* Co2N4Sr5 [P4/ncc]: DFT (r2SCAN) quadrupole coupling size (N) 1.02 MHz, highest NQR line (N) 0.906 MHz
* La6Sc2Mg [C2/m]: DFT (r2SCAN) formation energy 0.0 eV per atom
* SbSe4Sr3 [I4/mmm]: r²SCAN+rVV10 volume 30 Å³ per atom
* AgCl2F4Pd [P-1]: DFT (r2SCAN) volume 16 Å³ per atom
* defect chalcopyrite cadmium aluminum selenide [I-4]: DFT (r2SCAN) r2SCAN gap without the coupling 2.72 eV [experimental value: band gap 2.95 eV (single crystal, 295 K, transmittance and reflectance)]
* Ce2N2Ni [I4/mmm]: DFT (r2SCAN) colour CIELAB (L*) 74, colour CIELAB (a*) -2, colour CIELAB (b*) 9, colour CIELAB (C*) 9
* Al3Sc2Zn [P63/mmc]: DFT (r2SCAN) plasma frequency 3.67 eV, rms Fermi velocity 3.71 ×10⁵ m/s, resistivity times mean free path 14.4 ×10⁻¹⁶ Ω m², lowest plasma frequency 3.60 eV, highest plasma frequency 3.80 eV, resistivity times mean free path along best axis 13.5 ×10⁻¹⁶ Ω m²
* AcCl18Nb6 [R-3]: r²SCAN+rVV10 net magnetic moment 0.0 μB per atom
* Ge3SSc8Se4 [R-3m]: DFT (r2SCAN) colour CIELAB (L*) 69, colour CIELAB (a*) 2, colour CIELAB (b*) 4, colour CIELAB (C*) 5
* MgPa2Rb2Te6 [C2/m]: r²SCAN+rVV10 mean electron effective mass 4.10 electron masses
* Mo3Pd2Rh3 [Immm]: DFT (r2SCAN) plasma frequency 5.15 eV, rms Fermi velocity 4.19 ×10⁵ m/s, resistivity times mean free path 8.55 ×10⁻¹⁶ Ω m², lowest plasma frequency 3.85 eV, highest plasma frequency 5.69 eV, resistivity times mean free path along best axis 6.90 ×10⁻¹⁶ Ω m²
* O9Ta2Th2 [C2221]: DFT (r2SCAN) elastic constant (C11) 317 GPa, elastic constant (C12) 155 GPa, elastic constant (C13) 151 GPa, elastic constant (C22) 250 GPa, elastic constant (C23) 103 GPa, elastic constant (C33) 395 GPa
* Nb4Ta3Zn [P4/mmm]: DFT (r2SCAN) states at the Fermi level per eV per atom of its element (Ta 5d) 1.01, states at the Fermi level per eV per atom of its element (Nb 4d) 1.12, states at the Fermi level per eV per atom of its element (Zn 3d) 0.027
* AuBa3Ca [Pm-3m]: DFT (r2SCAN) absorption of a small sphere in water (400 to 700 nm) 69 μm²/μm³, absorption of a small sphere in water (700 to 1350 nm) 5.7 μm²/μm³
* C12H17NO3S [P-1]: r²SCAN+rVV10 calculated band gap 4.0 eV
* BeNaSb [P63/mmc]: DFT (r2SCAN) mean Bader basin volume (Na) 10.3 Å³, mean Bader basin volume (Be) 4.3 Å³, mean Bader basin volume (Sb) 54.8 Å³
* AgPd7Te2 [I4/mmm]: DFT (r2SCAN) unscreened plasma energy of free electrons 4.23 eV, least unscreened plasma energy over polarisations 3.75 eV, plasmonic quality −ε1/ε2 at 633 nm 0.20, sunlight absorbed by an opaque piece 37 %, daylight through a 10 nm film 23 %, width of hyperbolic range 0.00 eV
* MgO8P2Sn [C2/m]: DFT (r2SCAN) elastic constant (C44) 67.2 GPa, elastic constant (C55) 77.2 GPa, elastic constant (C66) 60.0 GPa, elastic constant (C15) 17.1 GPa, elastic constant (C25) 16.9 GPa, elastic constant (C35) 25.4 GPa
* Ag7Ga2In2 [C2/m]: DFT (r2SCAN) permittivity at 633 nm (ε1) -23, permittivity at 633 nm (ε2) 22
* FeO24P6Sn2Ti3 [P1]: hybrid DFT (HSE06) calculated band gap 1.6 eV
* Al3BTa5 [P63/mcm]: DFT (r2SCAN) wavelength (dip in reflectance) 690 nm, reflectance (dip in reflectance) 53 %
* Ni3Y4Zn [Pmm2]: DFT (r2SCAN) nearest neighbours (Ni–Zn) 2.57 Å, nearest neighbours (Ni–Ni) 2.58 Å, nearest neighbours (Y–Ni) 2.79 Å
* As4Hf3Ti [P3m1]: DFT (r2SCAN) width of hyperbolic range 0.00 eV, mean interband ε2 from 800 to 2500 nm 37
* KTl2Sn2Br7 [Imm2]: r²SCAN+rVV10 distance to the next valence band 0.21 eV